DFT results

- 1T-Sc₂CCl₂, free-standing 2D crystal, 2-layer slab: DFT (r2SCAN) valence band maximum below the vacuum level 6.13 eV
- Pd₈SbI [P-4]: DFT-PBE cell parameter a 5.459 Å, unit-cell parameter c 5.938 Å, mass per unit volume 10.32 g/cm3, nearest-neighbor distance averaged over all atoms 2.609 Å, Sb–neighbour distance averaged over the 8 closest atoms 2.603 Å
- PbO [Pmn2₁]: rev-vdW-DF2 cell parameter a 3.528 Å, b-axis lattice constant 6.056 Å, mass per unit volume 9.715 g/cm3, nearest-neighbor distance averaged over all atoms 2.250 Å, average interlayer distance d 6.056 Å; vs observed: PbO (phase not stated): density = 9.13 g/cm³
- ferroelectric LiNbO3 [R3c]: CHGNet 0.3.0 (machine-learned potential) volume 11.2 Å^3/atom; vs observed: volume = 10.62 Å³/atom (293 K, diffraction)
- MgZn₄Te₅ [Cm], Sb substituting for Te (Sb_Te) (site 5 of 5), 1 of 15 replaced: DFT (r2SCAN) cell parameter a 7.558 Å, b-axis lattice constant 4.366 Å, unit-cell parameter c 18.07 Å, average distance from the dopant site to its 4 nearest neighbors 2.597 Å, volume change per atom -0.227 %
- Ge3Si [P3m1]: DFT-PBE cell parameter a 4.006 Å, unit-cell parameter c 19.84 Å
- BaPt2S3 [P41212], Y substituting for Ba, 1 in 4: DFT-PBE cell parameter a 6.930 Å, unit-cell parameter c 12.22 Å, average distance from the dopant site to its 8 nearest neighbors 3.370 Å, volume change per atom -0.108 %
- GeSiO₄ [Cmmm], neutral vacant Ge site (Va_Ge), calculated in a cell of 24 atoms: DFT (r2SCAN) M_tot per cell 3.977 Bohr magnetons, largest atomic spin magnetic moment 0.584 Bohr magnetons
- Hf₂ZrSe₆ [C2/m]: rev-vdW-DF2 (remark: doubtful: it includes the strain energy of another functional's geometry) E_f -1.39 eV atom⁻¹
- Na4IrO4 [I4/m], (001) surface, 4.8 Å film: DFT (r2SCAN) valence band maximum below the vacuum level 3.90 eV
- Si₄C₃Ge [Pmm2]: DFT-PBEsol density of states within about 0.4 eV of the Fermi energy 0.114 states/eV per atom
- SnGeSi6O16 [C2/m]: revPBE (remark: doubtful: it includes the strain energy of another functional's geometry) E_f -2.08 eV atom⁻¹
- ScInSiGeO₇ [P1], P substituting for O (P_O) (site 2 of 7), 1 of 21 replaced: DFT-PBE energy of substitution 5.12 eV
- Pd₂Pt₄Ge₃(010) surface [Amm2], 11.6 Å thick film: DFT (LDA) E_vac − E_F 5.37 eV
- SrF₂(001) surface [Pnma], 14.8 Å thick film: DFT (LDA) surface energy 0.88 J/m^2; vs observed: SrF2 (fluorite, Fm-3m): surface energy = 0.356 J/m² (controlled cleavage)
- ZrGeO₄, slab model of the (001) surface, thickness: approx. 10 Å: DFT-PBEsol conduction band minimum below the vacuum level 3.66 eV
- Hf₂SSe₂Te [P3m1], Sb substituting for Te (Sb_Te), 1 of 4 replaced: DFT (r2SCAN) (remark: doubtful: the average over energy may be far from the value at the Fermi level itself, and can even change the other way) density of states within about 0.4 eV of the Fermi energy 0.177 states/eV per atom
- alpha-Al₂O₃(0001) surface [R-3c], 10.8 Å thick film: DFT-PBEsol surface energy 1.77 J/m^2; vs observed: Al2O3 (R-3c): mean surface energy = 1 J/m² (from equilibrium with liquid nickel, sessile drop)
- TiSnS₃Te [P3m1], neutral vacant Ti site (Va_Ti), pure-element reservoirs, 24-atom supercell: PBE+D3(BJ) formation enthalpy 4.13 eV
- Cd₂SeTe [P3m1]: DFT (LDA) E_f -0.42 eV atom⁻¹
- CdZn3O4 [P3m1], N substituting for O (site 1 of 4), 6.25% N: PBE+U (remark: doubtful: the moment doesn't fit the electron count, so bands are partly filled on this k-mesh) M_tot per cell 0.834 Bohr magnetons, largest atomic spin magnetic moment 0.305 Bohr magnetons
- rhombohedral MoS₂, free-standing 2D crystal, 4-layer slab: r²SCAN+D3(BJ) nearest-neighbor distance averaged over all atoms 2.401 Å, distance between the outermost atomic planes 21.61 Å, average interlayer distance d 6.168 Å
- GeSb₂Se₂Te₂ [R3m], free-standing 2D crystal, 1 ML: hybrid DFT (HSE06) (remark: doubtful) valence band maximum below the vacuum level 4.60 eV
- Ba₂HfZrO₆ [P4/mmm]: HSE06@PBE calculated largest energy gap near the Fermi level 5.128 eV, calculated E_LUMO − E_HOMO 5.128 eV